Computed values

formula, space group, theory, cell volume per atom [Å³/atom], experimental value
triclinic palladium bismuth antimonide PdBiSb, "P-1, no. 2", LDA, 23.4, -
TiO2-II, -, rigid-ion Morse (force field), 10.4, TiO2 (P42/mnm): volume = 10.40 Å³/atom (diffraction)
FeB-type TiSi, Pnma, PBE, 14.9, -
tetragonal Au2Pb intermetallic, "I41/amd, no. 141", PBEsol, 21.0, Au2Pb (Fd-3m): volume = 20.75 Å³/atom (diffraction)
orthorhombic GaAl intermetallic, "Aem2, no. 39", PET-OMat-S (machine-learned potential), 20.0, -
2H-WTe2, -, rev-vdW-DF2, 25.7, -
Ti2PBr, P-6m2, PBE, 17.0, -
Si3Ge2Sn, Imm2, PBEsol, 23.1, -
zinc-blende SiGe, F-43m, LDA, 20.6, -
orthorhombic SnTi2GeO8, "Immm, no. 71", PBEsol, 10.6, -
monoclinic gallium selenide GaSe, "C2/m, no. 12", PET-MAD-S 1.6+D3(BJ) (machine-learned potential), 25.1, GaSe (P63/mmc): volume = 24.24 Å³/atom (diffraction)
monoclinic InCuSeS, "Cc, no. 9", PBEsol, 22.4, -
In4BP5, Cm, GFN1-xTB (tight binding), 23.2, -
ilmenite SnCdO3, -, MACE-MPA-0 (machine-learned potential), 13.5, -
MgZn3SnSiO8, R3m, PBEsol, 10.6, -
tetragonal W2S5O, "I4/mmm, no. 139", PBEsol, 22.7, -
Al4GeO8, C2/m, PBEsol, 10.0, -
K2PtCl6-type TiRb2Cl6, -, PBE, 29.9, volume = 27.13 Å³/atom (diffraction)
trigonal Pb2GeSi9C12, "P3m1, no. 156", PET-MAD-S 1.6 (machine-learned potential), 11.6, -
orthorhombic MoWGe2Si2, "Cmmm, no. 65", PET-MAD-S 1.6 (machine-learned potential), 14.2, -
rhombohedral sodium rhodium oxide NaRhO2, "R-3m, no. 166", r²SCAN, 10.7, volume = 10.75 Å³/atom (diffraction)
BiSbTe3, C2/m, r2SCAN+D3(BJ), 33.9, -
tetragonal indium lithium oxide InLiO, "P4/mmm, no. 123", PBE, 14.0, -
Mn3VFe4Co4Si4, P-43m, PET-OMat-S (machine-learned potential), 11.1, -